formula; symmetry; system; functional; remark; result; expt.
foordite tin niobate; -; -; BLYP; -; "lattice constant a 17.577 Å; lattice constant b 4.975 Å; lattice constant c 5.768 Å; cell angle β 92.55 degrees"; SnNb2O6 (C2/c): a = 17.12 Å (film, 20 nm, X-ray diffraction, on the paper's own axes)
Magnéli phase V5O9; -; -; rVV10; -; spin moment of V 1.22 μB; -
cesium manganese tribromide (CsMnBr3); P63/mmc; -; vdW-DF3-opt2; -; "lattice constant a 7.525 Å; lattice constant c 6.330 Å"; a = 7.618, c = 6.519 Å (diffraction)
ZnAl2O4 spinel; Fd-3m; -; DFT (PBE); -; volume 9.8 Å³ per atom; volume = 9.44 Å³/atom (diffraction)
Ni2P; P-62m; -; r²SCAN+D4; -; volume 10.8 Å³ per atom; volume = 11.17 Å³/atom (diffraction)
arsenic(III) iodide (AsI3); R-3; on the r2SCAN+rVV10 structure; evGW0; -; calculated band gap 3.25 eV; band gap = 2.08 eV (293 K, indirect, optical absorption)
CuSO4·5H2O; P-1; -; r²SCAN0; -; net magnetic moment 0.05 μB per atom; -
fct iron platinum; -; -; r²SCAN+D4; -; volume 13.8 Å³ per atom; volume = 13.70 Å³/atom (diffraction)
YbFe2O4; R-3m; -; r²SCAN+D4; -; "spin moment of Yb 0.74 μB; spin moment of Fe 3.55 μB; spin moment of O 0.14 μB"; -
Na2In2GeSe6; Cc; on the r2SCAN+rVV10 structure; G0W0@r²SCAN; -; calculated band gap 3.04 eV; band gap = 2.47 eV (monoclinic)
wittichenite (BiCu3S3); -; -; B3LYP; without LO-TO splitting; highest zone-center phonon frequency 327 cm⁻¹; BiCu3S3 (P212121): highest zone-centre phonon = 331 cm⁻¹ (film, Raman)
URu2Si2; I4/mmm; -; MS2; -; formation energy -0.55 eV per atom; -
tetragonal molybdenum disilicide; -; -; revPBE+D3; -; "isotropic shear modulus 208 GPa; isotropic Young's modulus 482 GPa; isotropic Poisson's ratio 0.158; elastic constant C11 439 GPa; elastic constant C12 133 GPa; elastic constant C13 101 GPa"; shear modulus = 162.9 GPa (tetragonal, 298 K, about 95% dense, 5.966 g/cc), Young's modulus = 407 GPa, Poisson's ratio = 0.17 (ceramic), C11 = 417 GPa, C12 = 115 GPa (C11b, single crystal, 0 K values), C13 = 83.8 GPa
Ni3S4; Fd-3m; -; rev-vdW-DF2; -; net magnetic moment 0.00 μB per atom; -
cubic perovskite KMnF3; Pm-3m; -; DFT-LDA; in its own antiferromagnetic order; net magnetic moment 0.00 μB per atom; -
PbBiO2Cl; Cmcm; on the r2SCAN structure; G0W0@PBE; -; calculated least direct gap 3.28 eV; optical gap = 2.45 eV (at an unstated temperature, by diffuse reflectance, on a powder)
lanthanum copper oxyselenide (LaCuOSe); P4/nmm; -; PBE0; -; calculated band gap 3.37 eV; band gap = 2.8 eV (ZrCuSiAs type)
anti-CdI2-type tantalum hemicarbide; -; -; DFT (PBE); -; volume 14.0 Å³ per atom; volume = 13.77 Å³/atom (293 K, diffraction)
rock-salt RbBr; Fm-3m; -; DFT (PBE); -; "isotropic shear modulus 6.33 GPa; isotropic Young's modulus 16.1 GPa; isotropic Poisson's ratio 0.274; elastic constant C11 27.1 GPa; elastic constant C12 4.3 GPa; elastic constant C13 4.3 GPa"; shear modulus = 6.46 GPa (NaCl structure, polycrystal, 298 K, Voigt-Reuss-Hill average of single-crystal constants, from single-crystal elastic constants), Young's modulus = 17 GPa (polycrystal, 298 K), Poisson's ratio = 0.301 (rock salt, single crystal, 300 K, Hill average of measured single-crystal constants, ultrasonic pulse), C11 = 30.98 GPa (fcc, single crystal, 300 K, isothermal, converted from adiabatic, ultrasonic), C12 = 4.672 GPa (NaCl type, single crystal, 298 K)
uranium tetraboride (UB4); P4/mbm; -; BLYP; -; volume 10.2 Å³ per atom; volume = 9.97 Å³/atom (diffraction)
orthorhombic CsPbBr3; Pnma; on the r2SCAN+rVV10 structure; CAM-B3LYP; -; calculated band gap 5.10 eV; -
V4O7; P-1; -; r2SCAN meta-GGA; -; "lattice constant a 5.543 Å; lattice constant b 6.769 Å; lattice constant c 6.972 Å; cell angle α 64.39 degrees; cell angle β 70.29 degrees; cell angle γ 75.18 degrees"; a = 5.504 Å (four-circle X-ray diffraction, on the paper's own axes)
B2 TiRu; -; -; MS2; -; lattice constant a 3.061 Å; a = 3.067 Å (B2)
rock-salt RbH; Fm-3m; -; DFT-LDA; -; lattice constant a 5.787 Å; a = 6.05 Å (rock salt)